Calculated properties

Pt3Ge2 (Cmcm, orthorhombic) / r2SCAN meta-GGA / formation enthalpy -0.44 eV atom⁻¹
SrCaRh4Sn4 (Cmmm, orthorhombic) / r2SCAN meta-GGA / volume 22.2 Å3/atom
ordered In0.5Ga0.5N (P3m1, trigonal), at p = 1.5 GPa / DFT (PBEsol) / volume 13.3 Å3/atom
Ba2AlAsO6 (Fm-3m, cubic) / AM05 / average electron effective mass 0.17 m_e
TiAl2Si (I-4m2, tetragonal) / HSE06 hybrid DFT / average DOS within approximately ±0.2 eV of the Fermi level 0.139 states/eV per atom
InGa3AsBi3 (R3m, rhombohedral), lattice fixed to that of InGa3AsSb3 / r2SCAN meta-GGA / average nearest-neighbor distance 2.603 angstrom / mean distance d_avg of the 4 nearest atoms from the Bi site 2.707 angstrom
zirconium monocarbide (ZrC) (P6/mmm, hexagonal) / DFT (PBEsol) / volume 13.3 Å3/atom; vs measured: ZrC (Fm-3m): volume 12.98 Å³/atom (298 K, diffraction)
SnMoS2Te2 (P-6m2, hexagonal) / r2SCAN+rVV10 / formation enthalpy -0.30 eV atom⁻¹
HfNbNi (P4/nmm) / r2SCAN meta-GGA / volume 16.7 Å3/atom
half-Heusler TiPtGe (F-43m, cubic), at p = 6 GPa / r2SCAN meta-GGA (remark: without LO-TO splitting) / top zone-centre optical mode 266 cm⁻¹
Zr4Si3GeTe2Se2 (Fmm2, orthorhombic) / HSE06 hybrid DFT / theoretical band gap 0.00 eV
BiInSb2Se6 (Cm, monoclinic) / rVV10 / compression modulus 36 GPa